Rb2LiRhH6 in P-3m1
functional: r²SCAN+rVV10
density: 3.26 g/cm³
energy above competing phases: -45 meV/atom
cohesive energy: 2.79 eV/atom

CsRb(BF4)F in P3m1
functional: DFT (PBEsol)
volume: 18.5 Å³ per atom

CaCO3 in P2_1
functional: DFT (r2SCAN)
electronic permittivity: 2.68
lowest optical vibration at Γ: 60 cm⁻¹
highest vibration at Γ, with the longitudinal shift: 1578 cm⁻¹
mean frequency of the polar vibrations: 99 cm⁻¹
experiment: CaCO3 (calcite, R-3c): electronic permittivity = 2.182 (along c, extrapolated from visible refractive index, refractive index dispersion)

NOF in P2_12_12_1
functional: the Bethe-Salpeter equation (on r²SCAN's bands)
height of the lowest singlet exciton above the lowest triplet: 923.0 meV
binding energy of the lowest singlet exciton by the Bethe-Salpeter equation: 5.010 eV
height of the first bright exciton above the lowest singlet: 3020 meV

PaNpCo2 in P222_1
functional: DFT (r2SCAN)
volume: 16.5 Å³ per atom

Yb2NiAg2Zn4 in Cm
functional: DFT (PBEsol)
mean linear thermal expansion at 300 K in the full quasi-harmonic approximation by PBEsol: 20.6 10⁻⁶/K
share of the other modes' expansion at 300 K that stiffening modes cancel, by PBEsol: 0.0 %

CsHg(CO3)F in P-6
functional: DFT (r2SCAN)
formation energy: -1.60 eV per atom

LuTaCN in P4/nmm
functional: a sum over the Fermi surface (r²SCAN on LDA's structure, without spin-orbit coupling)
resistivity times mean free path, along the worst axis: 57.0 10⁻¹⁶ Ω m²
spin polarisation of the current, negative for the minority spin: 0.0 %

BaGa3Sn in I4mm
functional: DFT (r2SCAN)
formation energy: -0.47 eV per atom

Rb2Sb4O7 in P-1
functional: r²SCAN, averaged at 300 K
mean hole mass: 3.97 mₑ

Zr2SiPS2 in P-4m2
functional: r²SCAN+rVV10
highest plasma frequency of any direction: 4.98 eV
difference between the highest and the lowest plasma frequency: 3.20 eV

Hf2Cl7 in C2
functional: r²SCAN+rVV10
volume: 29.6 Å³ per atom

TlVO2F2 in Amm2
functional: DFT (r2SCAN)
formation energy: -2.45 eV per atom

CaSiH in R-3m
functional: r²SCAN+rVV10
formation energy: -0.54 eV per atom

ThAgAsO in P4/nmm
functional: hybrid DFT (HSE06)
magnetic moment: 0.00 μB per atom

HgZn2S3 in P6_1
functional: r²SCAN+rVV10
magnetic moment: 0.00 μB per atom

Zr2SnC MAX phase
functional: DFT (PBEsol)
ratio of the highest to the lowest resistivity by direction: 1.79
phonon-limited resistivity at 300 K along the best direction: 14.62 μΩ cm
resistivity at 300 K of a square wire 8 nm wide: 27.6 μΩ cm

PbBiHg2F7 in P1
functional: DFT (r2SCAN)
electronic permittivity by r2SCAN: 3.09

KLiO in P63/mmc
functional: r²SCAN+rVV10
formation energy: -1.53 eV per atom

CsAu in Pnma
functional: r²SCAN+rVV10
volume: 38.1 Å³ per atom
experiment: CsAu (Pm-3m): volume = 38.71 Å³/atom (diffraction)

RbSrSb in P6_3/mmc, temperature: 300
functional: Boltzmann equation in PET-MAD, on a structure that the potential relaxed and DFT didn't
mean lattice thermal conductivity at 300 K by the Boltzmann equation in a learned potential: 1.26 W/(m K)
lattice thermal conductivity in its best direction at 300 K by the Boltzmann equation in a learned potential: 1.27 W/(m K)
lattice thermal conductivity in its worst direction at 300 K by the Boltzmann equation in a learned potential: 1.26 W/(m K)
ratio of the best direction's lattice thermal conductivity to the worst's at 300 K by the Boltzmann equation in a learned potential: 1.00
mean lattice thermal conductivity with one isotope of each element at 300 K by the Boltzmann equation in a learned potential: 1.27 W/(m K)
mean width of the phonons, as a share of their frequency, at 300 K by the Boltzmann equation in a learned potential: 3.6 %

chalcopyrite CuBTe2, temperature: 300
functional: Boltzmann equation in PET-OMAD (on a structure that the potential relaxed and DFT didn't)
free path beyond which half of the heat is carried at 300 K by the Boltzmann equation in a learned potential: 100.1 nm

Cu2CdO2 in I4_1/amd
functional: hybrid DFT (HSE06)
calculated least direct gap: 1.44 eV
density: 6.81 g/cm³
energy above competing phases: 85 meV/atom

Li2CuAs in F-43m
functional: r²SCAN+rVV10
density: 4.89 g/cm³
energy above competing phases: 39 meV/atom
cohesive energy: 3.14 eV/atom